Computed values

- ordered Si0.5Ge0.25Sn0.25 (space group No. 156), +1.5% strain applied along the [11-20] axis: GFN1-xTB (tight binding) volume per atom 25 Å³ per atom
- ZrSnSe4 (space group P-4m2): DFT-LDA volume per atom 24 Å³ per atom
- perovskite potassium magnesium fluoride: MS2 volume per atom 13 Å³ per atom; vs measured: volume = 12.70 Å³/atom (diffraction)
- Nb2 O10 Ta1 V1 (space group No. 38), (100) biaxial strain, ε = -1%: GGA-PBEsol volume per atom 16 Å³ per atom